formula  space group  system  observed  functional  remark  calculated smallest direct gap [eV]
Cu2CaO2  No. 141  -  -  PBE+U  -  2.166
GeSiAs2O  Cc  -3.6% biaxial strain in the (100) plane, other dimensions held  -  HSE06@PBE  -  1.302
Ga2Al4PAs5  No. 156  +2.4% shear strain between [0001] and [1-100]  -  HSE06@PBE  -  1.793
HfZrTi2O8  No. 82  -  -  r2SCAN  -  3.697
2H delafossite CuGaO2  -  -  CuGaO2 (Pna21): band gap 1.47 eV (powder, diffuse reflectance absorption edge)  revPBE  -  1.321
InGaAl2N4  P3m1  -  -  GW (G₀W₀@PBEsol)  -  2.327
fluorite-type SiO2  Fm-3m  -  SiO2 (P42/mnm): optical gap 8.75 eV (single crystal, 290 K, optical absorption threshold)  HSE06@PBE  -  3.623
MoSeS  No. 164  +3.6% biaxial strain in the (0001) plane, other dimensions held  -  GLLB-SC  -  1.401
hexagonal La2O3  P-3m1  at 3 GPa  La2O3 (C-form, Ia-3): optical gap 5.6 eV (film, onset of strong absorption, UV absorption edge)  PBE  -  3.968
Mg2CdPbO4  No. 99  -  -  PBEsol  -  0.996
rutile GeO2  -  -  band gap 4.68 eV (rutile)  r2SCAN  doubtful: the result may owe much to the strain of another method's geometry  1.802
Ta3VO10  Pm  +1.6% biaxial strain in the (001) plane  -  GLLB-SC  -  2.916
InAlO3  No. 167  on the lattice of YAlO3  -  HSEsol  -  3.405
Mg4SeTe3  P-6m2  on the lattice of Mn4SeTe3  -  r2SCAN  -  1.244
InGa2Al3As6  No. 8  -1.5% biaxial strain in the (001) plane  -  HSE06@PBE  -  1.410
Ga2AlP3  No. 156  +1.2% uniaxial strain along [1-100]  -  GW (G₀W₀@PBE)  -  2.647
spinel CdGa2O4  No. 227  -  band gap 3.5 eV (powder, diffuse reflectance)  HSE06@PBE  -  3.042
InAl2Sb3  No. 156  at 1.5 GPa  -  HSEsol  -  1.481
MgCdZnO3  No. 156  -  -  GW (G₀W₀@PBE)  -  2.372
TiO2  Pnma  +2% biaxial strain in the (010) plane  unstrained TiO2 (anatase, I41/amd): smallest direct gap 3.98 eV (experiment quoted from earlier work)  r²SCAN0  -  5.709
SiCO4  No. 65  at 15 GPa  -  r²SCAN+rVV10  -  2.304
AlN  No. 194  -  AlN (F-43m): smallest direct gap 5.93 eV (film, spectroscopic ellipsometry)  rVV10  -  2.493
cubic antiperovskite Ca3SbN  -  -2% uniaxial strain along [110]  -  GW (G₀W₀@PBE)  -  0.708
AlBN2  P-3m1  at 4.5 GPa  -  HSE06@PBE  -  2.961